Calculations on the niobium selenide Nb2Se3 (P21/m, no. 11) ((100) in-plane biaxial strain of +3.6%) with HSE yield a computed band gap of 0.00 eV. In experiments on unstrained Nb2Se3 (P21/m), the band gap is 0 eV (a metal, no gap).
With GGA-PBEsol, we obtain for the Ni-Zn-Sn compound Ni2ZnSn4 (R-3m, no. 166) a computed band gap of 0.00 eV.
With LDA, we obtain for the titanium indium nitride Ti2InN (R3m, no. 160) (-4.5% (11-20) biaxial strain, out-of-plane dimension fixed) a computed band gap of 0.00 eV. Experimentally, unstrained Ti2InN (Cr2AlC type, P63/mmc) has a band gap of 0 eV (a metal, no gap).
Calculations on C6Br4O6Ru2 (C2/m, no. 12) with r2SCAN+D3(BJ) yield a computed band gap of 2.59 eV.
Calculations on a nanosheet of hafnium zirconium tantalum sulfide HfZrTaS6 (biaxial strain ε∥ = +1.2%) with r2SCAN+rVV10 yield a computed band gap of 0.00 eV.
With r2SCAN+D3(BJ), we obtain for the magnesium gold fluoride MgAu2F12 (P-4m2, no. 115) (under 2 GPa pressure) a computed band gap of 1.70 eV.
Calculations on Rb2Na2Ag2SbP (Pm, no. 6) with B1WC yield a computed band gap of 1.42 eV.
With r2SCAN+D3(BJ), we obtain for CaPtO3 (P6322) a computed band gap of 2.42 eV.
With HSE06+D3, we obtain for In2Ga4TeS3Se2 (Cm, no. 8) ([010], [001] shear strain component = +3%) a computed band gap of 1.97 eV.
With DD-r2SCANH, we obtain for MnTiF6 (manganese hexafluorotitanate) (Fm-3m, no. 225) (-1.5% (111) biaxial strain, out-of-plane dimension fixed) a computed band gap of 5.38 eV.
With GGA-PBEsol, we obtain for Zr4C2AsSe (P-6m2, no. 187) a computed band gap of 0.00 eV.
With HSE12, we obtain for the barium tin vanadium oxide BaSnV2O8 (P-3m1, no. 164) a computed band gap of 5.32 eV.
With HLE17, we obtain for YRuAu (Imma) a computed band gap of 0.00 eV.
With GGA-PBEsol, we obtain for the vanadium molybdenum nitride VMoN2 (P-6m2, no. 187) a computed band gap of 0.00 eV.
With r²SCAN, we obtain for the lithium tantalum bismuth oxide Li6TaBiO8 (Fmm2, no. 42) (uniaxial strain ε = -1% along [010]) a computed band gap of 2.64 eV.
With CAM-B3LYP, we obtain for the K-Cd-Pb compound K2CdPb (Cmcm, no. 63) (remark: doubtful) a computed band gap of 2.14 eV.
Calculations on La3NbO7 (Cmcm) with AM05 yield a computed band gap of 2.90 eV. As measured, La3NbO7 (phase not stated) has a band gap of 3.9 eV (powder).
With HSE, we obtain for the calcium platinum arsenide CaPt2As (I-42d, no. 122) a computed band gap of 0.00 eV.
With HSE06+D3(BJ), we obtain for α-tetrathiafulvalene (C6H4S4) (P21/c) (at 2 GPa) a computed band gap of 1.96 eV.
With HSE, we obtain for AcCd2BiO6 (R3) (R3 order with 40% unlike pairs) a computed band gap of 2.15 eV.
With HSE06+D3(BJ), we obtain for C16H8S3 (P212121, no. 19) a computed band gap of 3.58 eV.
Calculations on HfRe2S3Se2Te (Cm) (-0.8% biaxial strain in the (001) plane) with optB88-vdW yield a computed band gap of 0.32 eV.
With r²SCAN, we obtain for AgGe2Te3 (C2/m, no. 12) (ordered C2/m structure) a computed band gap of 0.00 eV.
Calculations on Rb2AuTlF6 (Fm-3m) with MN15-L yield a computed band gap of 0.00 eV.